First-principles data

[DFT-PBE] PtCoOSe [R3m, no. 160], +2.25% uniaxial deformation along [1-100]: volume = 14.4 Å³ per atom
[PET-OMat-S (machine-learned potential)] ZrNb5N6 [R32], at 1.5 GPa: volume = 11.1 Å³ per atom
[non-SCC DFTB (tight binding)] alpha-cristobalite SiO2 [P43212], at 7.5 GPa: volume = 10.1 Å³ per atom [lab value: SiO2 (P41212) at ambient pressure: volume = 14.11 Å³/atom (10 K, diffraction)]
[PBE+D3(BJ)] MgSiSb2 [R3m, no. 160]: volume = 30.4 Å³ per atom
[GFN1-xTB (tight binding)] Mo4S3Se5 [P3m1, no. 156] (remark: doubtful: it relaxed to a cell whose proportions differ from the given one's by over 8%): volume = 19.3 Å³ per atom
[MACE-MPA-0 (machine-learned potential)] YSc4In3N8 [Pm, no. 6], +2% (001) biaxial strain: volume = 12.8 Å³ per atom
[PET-OMAD-S (machine-learned potential)] GeBiGaTe4 [I-4m2]: volume = 29.1 Å³ per atom
[DFT-PBE] Li2TaPO6 [R3, no. 146]: volume = 10.0 Å³ per atom
[DFT-PBE] LaPb3 [Pm-3m, no. 221]: volume = 30.7 Å³ per atom [lab value: volume = 29.52 Å³/atom (diffraction)]
[PET-OMat-S (machine-learned potential)] LaAlTa2S8 [Cm, no. 8]: volume = 24.2 Å³ per atom
[DFT-PBEsol] PdCdIn8 [C222]: volume = 24.5 Å³ per atom
[DFT (r2SCAN)] ZrCuSi2 [P4/nmm, no. 129]: volume = 15.5 Å³ per atom